Task: estimate the DFT-r2SCAN result for LiIrGa2 in Fm-3m.
Answer: compression modulus 142 GPa

Q: What does MACE-MPA-0 (machine-learned potential) give for MoFe3Ge4 in R3, #146?
A: The compression modulus is 111 GPa.

Q: What does SevenNet-l3i5 (machine-learned potential) give for Mo3Al in Fm-3m, #225?
A: The compression modulus is 224 GPa.

Task: estimate the PET-OMat-S (machine-learned potential) result for TaWRh6 in P4/mmm, #123.
Answer: compression modulus 261 GPa

Experiment gives TiO2 (P42/mnm) a bulk modulus of 206 GPa (rutile).
Task: estimate the GFN1-xTB (tight binding) result for rutile TiO2 in P42/mnm.
Answer: compression modulus 146 GPa

When Ge (Fd-3m) is measured, the bulk modulus is 77.2 GPa.
Q: What does GFN1-xTB (tight binding) give for hexagonal-diamond Ge in P63/mmc, #194 (lonsdaleite-type starting structure)?
A: The compression modulus is 70 GPa.

Task: estimate the PET-MAD-S 1.6 (machine-learned potential) result for B12PbSn in P4/mmm.
Answer: compression modulus 159 GPa

In experiments on KI (Fm-3m), the bulk modulus is 11.7 GPa (rocksalt, 293 K).
Task: estimate the PBE+D3(BJ) result for B1 KI.
Answer: compression modulus 13 GPa

Task: estimate the MACE-MPA-0 (machine-learned potential) result for Nb4ZnPbC2 in P-6m2.
Answer: compression modulus 138 GPa

Q: What does PET-OMat-S (machine-learned potential) give for IrNiGe2 in Pmn21, #31?
A: The compression modulus is 145 GPa.

Q: What does PET-OMat-S (machine-learned potential) give for AuAgSn2 in Pmma, #51?
A: The compression modulus is 66 GPa.

Task: estimate the PET-OMat-S (machine-learned potential) result for Ni3SeO6 in R3, #146.
Answer: compression modulus 160 GPa

Q: What does DFT-PBE give for PdSi in P213, #198?
A: The compression modulus is 149 GPa.

Q: What does SevenNet-0 (machine-learned potential) give for Hf2Zr2NbN5 in R3m?
A: The compression modulus is 279 GPa.

In the lab, ZnTe (F-43m) shows a bulk modulus of 51 GPa.
Q: What does PBE+D3(BJ) give for wurtzite ZnTe in P63mc, #186?
A: The compression modulus is 50 GPa.

In the lab, GeSe (Pnma) shows a bulk modulus of 37.9 GPa.
Q: What does MACE-MPA-0 (machine-learned potential) give for rhombohedral GeSe?
A: The compression modulus is 30 GPa.

Q: What does SevenNet-0 (machine-learned potential) give for ordered HgSe0.4Te0.6 in Cm, #8?
A: The compression modulus is 35 GPa.

Task: estimate the DFT-r2SCAN result for half-Heusler TaFeSb in F-43m.
Answer: compression modulus 188 GPa

Q: What does MACE-MPA-0 (machine-learned potential) give for ordered In1.5Al0.5O3 in R3, #146?
A: The compression modulus is 165 GPa.

Q: What does SevenNet-l3i5 (machine-learned potential) give for ordered In0.75Al0.25N in Pm, #6?
A: The compression modulus is 142 GPa.

Task: estimate the PET-OMAD-S (machine-learned potential) result for Cd5Hg3Te8 in Cm.
Answer: compression modulus 40 GPa

Q: What does GFN1-xTB (tight binding) give for PbSi5N8 in R-3m, #166?
A: The compression modulus is 210 GPa.

Q: What does PET-MAD-S 1.6+D3(BJ) (machine-learned potential) give for YSc2GaN4 in P2/m, #10?
A: The compression modulus is 189 GPa.

Experimentally, Si (Fd-3m) has a bulk modulus of 97.7 GPa.
Task: estimate the DFT-PBE result for diamond cubic Si.
Answer: compression modulus 89 GPa

Q: What does PET-OMat-S (machine-learned potential) give for NiAgCu2 in R-3m, #166?
A: The compression modulus is 136 GPa.

Task: estimate the MACE-MPA-0 (machine-learned potential) result for CaGaAlTe4 in I222, #23.
Answer: compression modulus 26 GPa

Q: What does MACE-MPA-0 (machine-learned potential) give for MgZn2Te3 in P3m1, #156?
A: The compression modulus is 42 GPa.

Q: What does DFT-PBEsol give for LiAu2 in P-3m1?
A: The compression modulus is 109 GPa.

Q: What does DFT-PBE give for BiSb in P21/m?
A: The compression modulus is 32 GPa.

Q: What does PET-MAD-S 1.6 (machine-learned potential) give for GaB3P4 in P-43m, #215?
A: The compression modulus is 141 GPa.

Q: What does PET-MAD-S 1.6+D3(BJ) (machine-learned potential) give for ordered AlP0.4As0.6 in Imm2, #44?
A: The compression modulus is 74 GPa.

Task: estimate the Stillinger-Weber (force field) result for Zn5SeTe4 in R3m.
Answer: compression modulus 61 GPa